Calculated properties

With HSE06, we obtain for Cd2HfTiO6 (R3) (+3% uniaxial strain along [0001]) a theoretical minimum vertical band gap of 4.565 eV, an energy difference ΔE with respect to the unstrained lattice of 5.317 meV atom⁻¹ and a σ_uniaxial (tensile > 0) of 4.842 GPa.
With r²SCAN+rVV10, we obtain for Cu2Bi2SnO4SeS (Cmcm) a density of states within about 0.4 eV of the Fermi energy of 0.172 states/eV per atom.
With PET-OMat-S (machine-learned potential), we obtain for ScSe (P63/mmc) a bulk modulus B of 82 GPa.
With r²SCAN+rVV10, we obtain for ordered SnS0.5Te0.5 (R-3m) an E − E(Amm2) of -30.80 meV atom⁻¹.
With vdW-DF2, we obtain for MnFe2Pt2Co5 (P4mm) a theoretical VBM–CBM gap of 0.00 eV.
Calculations on CS2 (carbon disulphide) (P42/mnm) (at 0.5 GPa) with rVV10 (remark: doubtful) yield a hole effective mass mh* harmonically averaged over directions of 0.924 m₀.
With r2SCAN, we obtain for ZrNb2VN4 (P2/m) (spins alternating (100) planes) a total magnetic moment per atom of 0.00 μ_B/atom.
Calculations on BeTe (beryllium telluride) (P-3m1) with GLLB-SC yield a hole effective mass mh* harmonically averaged over directions of 0.377 m₀.
Calculations on BaCa3O4 (Cmmm) (at 4.5 GPa) with HSE06 yield a distance from O to its farthest first-shell neighbor of 2.580 Å and a dilatation ΔV/V of -4.060 %.
With r2SCAN, we obtain for ScAl3B2N6 (P3m1) (at 10 GPa) a V/N of 9.2 A^3/atom.
With SevenNet-l3i5 (machine-learned potential), we obtain for Al2Ti2O7 (C2/c) (remark: doubtful: it relaxed to a cell whose proportions differ from the given one's by over 8%) a bulk modulus B of 78 GPa.
With PBEsol+DMFT, we obtain for LaLuCu2O6 (R32) (at 12 GPa) a theoretical VBM–CBM gap of 0.00 eV.
With r²SCAN+SOC, we obtain for PtAl4Pb (P4/mmm) a density of states within about 0.2 eV of the Fermi energy of 0.221 states/eV per atom.
With r²SCAN+D3(BJ), we obtain for PdHCl6 (C2/m) an average Cl-site bond length (first coordination sphere) of 2.054 Å.
With r²SCAN+D3(BJ), we obtain for C3H5N9 (P-1) a V/N of 9.6 A^3/atom. In the lab, C3H5N9 (P-1) shows a volume of 9.92 Å³/atom (150 K, diffraction).
Calculations on TlSbF8 (Amm2) with r2SCAN yield a V/N of 13.7 A^3/atom.
Calculations on U2Zr (P6/mmm) with WC yield a density of states within about 0.2 eV of the Fermi energy of 2.096 states/eV per atom and a ⟨vF⟩ of 1.956 10⁵ m/s.
Calculations on Cu3Au-type Pt3Sn (+2% uniaxial strain along [111]) with vdW-DF-cx yield a density of states within about 0.2 eV of the Fermi energy of 0.312 states/eV per atom, a ⟨vF⟩ of 2.955 10⁵ m/s, an energy difference ΔE with respect to the unstrained lattice of 4.274 meV atom⁻¹ and a σ_uniaxial (tensile > 0) of 4.291 GPa.
Calculations on Ge4S2SeTe (R3m) with PET-OMat-S (machine-learned potential) yield a modulus of rigidity (Hill average) of 18.79 GPa, an E_Hill of 47.66 GPa, an elastic stiffness coefficient c11 of 78.78 GPa, an elastic stiffness coefficient c12 of 24.95 GPa, an elastic stiffness coefficient c13 of 25.47 GPa and an elastic stiffness coefficient c33 of 31.86 GPa.
Calculations on Ba2HfNbSe6 (P4/mmm) with MACE-MPA-0 (machine-learned potential) yield a modulus of rigidity (Hill average) of 22.33 GPa, an E_Hill of 59.54 GPa, an elastic stiffness coefficient c11 of 102.9 GPa, an elastic stiffness coefficient c12 of 38.95 GPa, an elastic stiffness coefficient c13 of 38.14 GPa and an elastic stiffness coefficient c33 of 99.47 GPa.
With PET-OMAD-S (machine-learned potential), we obtain for GaAl4N2P3 (I-4m2) a bulk modulus B of 112 GPa.
With PBEsol, we obtain for Zr3Fe8Zn (R3m) (spins alternating (11-20) planes) a density of states within about 0.4 eV of the Fermi energy of 1.438 states/eV per atom, a spin polarisation in the vicinity of the Fermi level of -0.58 %, a maximum site-projected spin moment of 1.099 μ_B and a ΔE relative to the FM-initialized calculation of 125.4 meV per Fe atom.
Calculations on Co2Pt7 (P-31m) with PBEsol yield an elastic stiffness coefficient c13 of 185.0 GPa, an elastic stiffness coefficient c33 of 431.4 GPa, an elastic stiffness coefficient c44 of 89.81 GPa, a maximum site-projected spin moment of 2.056 μ_B, a Poisson's ratio (Voigt–Reuss–Hill average) of 0.331 and a polycrystalline P-wave velocity of 4.600 km s⁻¹.
Calculations on Ca2H3Br (P-3m1) (+0.8% uniaxial strain along [0001]) with PBEsol yield an energy difference ΔE with respect to the unstrained lattice of 0.234 meV atom⁻¹ and a σ_uniaxial (tensile > 0) of 0.648 GPa.